DFT results

Task: estimate the PET-OMAD-S (machine-learned potential) result for TaGe2 (space group Fddd).
Answer: mean atomic volume 15.8 Å^3/atom
Experiment gives TaGe2 (P6222) a volume of 15.79 Å³/atom (diffraction).

Task: estimate the DFT-PBEsol result for NiTi7Si8 (space group Pm) (-2.4% biaxial strain in the (001) plane).
Answer: mean atomic volume 13.8 Å^3/atom

Q: What does rev-vdW-DF2 give for GaBN2 (space group P-6m2)?
A: The mean atomic volume is 11.8 Å^3/atom.

Task: estimate the SCAN result for B4N3As (space group Pmm2).
Answer: mean atomic volume 7.6 Å^3/atom

Q: What does TPSS give for fluorite-type Al2Pt (space group Fm-3m)?
A: The mean atomic volume is 17.3 Å^3/atom.
As measured, it has a volume of 17.20 Å³/atom (diffraction).

Q: What does DFT-PBEsol give for In2Ga3Sb5 (space group R3m)?
A: The mean atomic volume is 31.0 Å^3/atom.

Q: What does SevenNet-0 (machine-learned potential) give for B20 CoGe (space group P213) (at 20 GPa)?
A: The mean atomic volume is 11.5 Å^3/atom.

Q: What does PET-OMat-S (machine-learned potential) give for Zr3Ta3C4 (space group P3m1)?
A: The mean atomic volume is 14.6 Å^3/atom.

Task: estimate the DFT-r2SCAN result for HfCo6Ge4Si2 (space group P-6m2).
Answer: mean atomic volume 12.4 Å^3/atom

Q: What does DFT-PBEsol give for ZrGe2O6 (space group C222)?
A: The mean atomic volume is 19.3 Å^3/atom.

Q: What does DFT-PBE give for B1 HfC (-1% uniaxial strain along [001])?
A: The mean atomic volume is 12.5 Å^3/atom.

Task: estimate the DFT (LDA) result for TaBiSn2O6 (space group R-3).
Answer: mean atomic volume 14.0 Å^3/atom

Q: What does DFT-PBEsol give for FeLaO3 (space group Pm-3m) (at 3 GPa)?
A: The mean atomic volume is 10.9 Å^3/atom.
In experiments on FeLaO3 (Pnma) at ambient pressure, the volume is 12.11 Å³/atom (diffraction).

Q: What does DFT-PBE give for TlCsBrF2 (space group Imm2) (+2% uniaxial strain along [001])?
A: The mean atomic volume is 29.7 Å^3/atom.

Q: What does PET-MAD-S 1.6 (machine-learned potential) give for ordered ZnS0.25Se0.375Te0.375 (space group Pm)?
A: The mean atomic volume is 24.0 Å^3/atom.

Q: What does DFT-PBEsol give for PbSi2C2Sn (space group Imm2) (at 3 GPa)?
A: The mean atomic volume is 17.1 Å^3/atom.

Task: estimate the DFT-PBE result for CoMnSr2O6 (space group Fm-3m).
Answer: mean atomic volume 11.4 Å^3/atom

Task: estimate the PET-MAD-S 1.6 (machine-learned potential) result for BAlNSb (space group Pmm2) (at 12 GPa).
Answer: mean atomic volume 13.1 Å^3/atom

Task: estimate the rVV10 result for ordered Sn0.5Ge0.5Se0.875Te0.125 (space group Pm).
Answer: mean atomic volume 27.7 Å^3/atom

Q: What does SevenNet-l3i5 (machine-learned potential) give for Li2TaNbO6 (space group R3) (+0.75% biaxial strain in the (0001) plane)?
A: The mean atomic volume is 11.8 Å^3/atom.

Task: estimate the PBEsol+D3(BJ) result for double perovskite Cs2AgInBr6 (space group Fm-3m).
Answer: mean atomic volume 31.2 Å^3/atom

Q: What does DFT-r2SCAN give for delta-WN (space group P-6m2)?
A: The mean atomic volume is 10.3 Å^3/atom.
When WN (P-6m2) is measured, the volume is 10.23 Å³/atom (diffraction).

Q: What does DFT (LDA) give for ordered InTe0.5Se0.25S0.25 (space group P3m1) (P3m1 order with 25% unlike pairs)?
A: The mean atomic volume is 30.5 Å^3/atom.

Q: What does DFT-r2SCAN give for NbRuO4 (space group Cmmm) (-1% biaxial strain in the (010) plane)?
A: The mean atomic volume is 11.0 Å^3/atom.

Task: estimate the rev-vdW-DF2 result for MoSTe (space group P3m1) (+1% biaxial strain in the (0001) plane).
Answer: mean atomic volume 21.8 Å^3/atom

Task: estimate the PW91 result for spinel Mg2GeO4.
Answer: mean atomic volume 10.4 Å^3/atom
When it is measured, the volume is 10.01 Å³/atom (diffraction).

Q: What does PET-OMAD-S (machine-learned potential) give for 2H-CuInO2 (space group P63/mmc) (+1% uniaxial strain along [0001])?
A: The mean atomic volume is 13.7 Å^3/atom.
Measurements on unstrained CuInO2 (R-3m) find a volume of 13.60 Å³/atom (diffraction).

Task: estimate the DFT-PBE result for Co3Rh (space group Pmm2) (-1.5% uniaxial strain along [001]).
Answer: mean atomic volume 11.8 Å^3/atom

Task: estimate the MACE-MPA-0+D3(BJ) (machine-learned potential) result for ordered Mg0.5Zn0.5O (space group Cm).
Answer: mean atomic volume 12.0 Å^3/atom

Task: estimate the PET-MAD-S 1.6+D3(BJ) (machine-learned potential) result for half-Heusler HfPtGe (space group F-43m).
Answer: mean atomic volume 18.9 Å^3/atom

Task: estimate the SevenNet-0 (machine-learned potential) result for Al3PSb2 (space group I-4m2).
Answer: mean atomic volume 26.5 Å^3/atom

Q: What does DFT-PBE give for Ru5Nb2Ta2Ti (space group P4/mmm) (at 2.5 GPa)?
A: The mean atomic volume is 15.6 Å^3/atom.